Simulation summary

At the r²SCAN level, MgCo3SiB [#189] shows a volume of 10.3 Å³ per atom.
According to HSE06+D3, cubic perovskite potassium magnesium hydride has a volume of 12.0 Å³ per atom. Measurements on it find a volume of 13.04 Å³/atom (diffraction).